cubic CsCdCl3 (space group Pm-3m); HSE06 hybrid DFT; computed min. direct gap 3.82 eV; vs measured: CsCdCl3 (P63/mmc): optical gap = 4.75 eV (optical absorption)
Sb (space group Imma); r2SCAN+rVV10; mean atomic volume 30 Å³/atom; vs measured: Sb (R-3m): volume = 30.21 Å³/atom (299 K, diffraction)